First-principles data

## Mn3Fe3Sn2 in P-6m2, hexagonal
PBEsol results
volume: 13.2 Å³/atom

## LuIn2GaO6 in P-6m2, hexagonal
PBE results
volume: 13.3 Å³/atom

## In3As2Sb in P1, +1.5% biaxial strain in the (010) plane
LDA results
volume: 30.2 Å³/atom

## Ga2InAs3 in Imm2, orthorhombic
GFN1-xTB (tight binding) results
volume: 24.4 Å³/atom

## wurtzite SiGe
GFN1-xTB (tight binding) results
volume: 23.2 Å³/atom

## body-centered cubic Nb, external pressure of 12 GPa
LDA results
volume: 16.1 Å³/atom
observed: Nb (Im-3m) at ambient pressure: volume 17.98 Å³/atom (diffraction)

## Sc3InO6 in R3, rhombohedral
RPBE results
volume: 12.6 Å³/atom

## CdHgSTe in Pmm2, -1% biaxial strain in the (001) plane
PBE+D4 results
volume: 30.1 Å³/atom